Task: estimate the HSE result for ordered Ga0.75Al0.25P0.25As0.75 (No. 160) (+2.4% (11-20) biaxial strain).
Answer: volume per atom 23 Å3/atom

Q: What does MGGAC give for ordered Hf0.5Zr0.5Mo (No. 225) (remark: doubtful: the average over energy may be far from the value at the Fermi level itself, and can even change the other way)?
A: The electronic DOS in a window of about ±0.2 eV centered on the Fermi energy is 1.702 states/eV per atom.

Q: What does GGA-PBEsol give for AgSn (No. 141)?
A: The volume per atom is 21 Å3/atom.

Measurements on AgCNS (C2/c) find a band gap of 3.4 eV (powder, nanostructure, diffuse reflectance).
Q: What does MN15 give for monoclinic AgCNS (under 16 GPa)?
A: The theoretical bandgap energy is 4.3 eV.

Q: What does GFN1-xTB (tight binding) give for InP (P42/mnm)?
A: The relative energy vs. the sphalerite-type polymorph is 86.29 meV per atom.

Q: What does r²SCAN give for MgNi2Ga (No. 194)?
A: The volume per atom is 14 Å3/atom.

Q: What does r²SCAN give for ScRhGaAl4 (No. 123)?
A: The volume per atom is 17 Å3/atom.

Task: estimate the r²SCAN result for ordered Hf0.25Zr0.25Ti0.5NiGe (No. 6) (under +2.25% shear between [010] and [001]).
Answer: theoretical minimum direct band gap 0.672 eV

Q: What does HSE12s+SOC give for ordered In0.5Ga0.5As0.25Sb0.75 (No. 25) (remark: doubtful: the gap is so narrow that the bands may be crossed or inverted)?
A: The theoretical minimum direct band gap is 0.075 eV.

Task: estimate the GGA-PBEsol result for BiNbO4 (Pbcn).
Answer: softest optical mode frequency at q = 0 (negative if unstable) 34.48 1/cm, average high-frequency dielectric constant 6.351 and n∞ (orientational average) 2.520

Q: What does MS2 give for ordered KSe0.75S0.25 (No. 156)?
A: The hole effective mass (harmonic mean over directions) is 1.110 m₀.

Task: estimate the GGA-PBEsol result for Ca2TlInBr5Cl (No. 1) (remark: doubtful).
Answer: hole effective mass (harmonic mean over directions) 2.831 m₀